tetragonal Rb2TeCl6 [I4/m], (101) facet, film thickness 17.7 Å by HSE06 -> calculated electronic band gap 3.55 eV [experiment: bulk Rb2TeCl6 (Fm-3m): optical gap = 2.38 eV (300 K, diffuse reflectance)]